First-principles data

formula & symmetry & system & functional & remark & result & lab value \\
\hline
CrAl$_{12}$ & - & (001) thin film, about 8 Å thick, with Zn for the outermost Al & DFT (PBEsol) & doubtful & spin polarization near the Fermi level -6.48 % & - \\
monoclinic Hf$_{2}$Ta$_{3}$ & C2/m, no. 12 & - & DFT-LDA & doubtful: it includes the strain energy of another functional's geometry & ΔE$_{f}$ 0.13 eV/atom & - \\
A15 V$_{3}$Ge & - & rhodium incorporated on the vanadium sublattice, 1 in 24 & hybrid DFT (HSE06) & - & DOS near E$_{F}$ (about ±0.4 eV) 0.700 states/eV per atom & - \\
orthorhombic Ba$_{2}$Pt$_{3}$ & Cmce, no. 64 & (110)-oriented surface, 4.9 Å film & DFT (r2SCAN) & - & electron affinity (EA) 2.62 eV & - \\
Sn3O4 & P21/c & Pt substituting for Sn (6-fold site), 1 in 12 & hybrid DFT (HSE06) & - & calculated maximum bandgap in the neighbourhood of the Fermi energy 2.020 eV; calculated HOMO-LUMO energy gap ΔE$_{HL}$ 2.020 eV & Sn3O4 (P21/c): band gap = 2.46 eV (powder, nanostructure, UV-vis diffuse reflectance) \\
hexagonal Mo$_{3}$VTe$_{8}$ & P$\bar{6}$m2, no. 187 & neutral vacant molybdenum site (site 1 of 2), 36-atom cell, from the pure elements & SOGGA & doubtful: it includes the strain energy of another functional's geometry & formation energy E$_{f}$ 3.84 eV & - \\
Nb5Si3 & P63/mcm & As substituting for Nb (8-fold site), 1 in 20 & GAM & - & DOS near E$_{F}$ (about ±0.4 eV) 0.692 states/eV per atom & - \\
cubic YB$_{6}$ & Pm$\bar{3}$m, no. 221 & gallium incorporated on the boron sublattice, 1 in 24 & OFR2 & - & DOS near E$_{F}$ (about ±0.4 eV) 0.129 states/eV per atom & - \\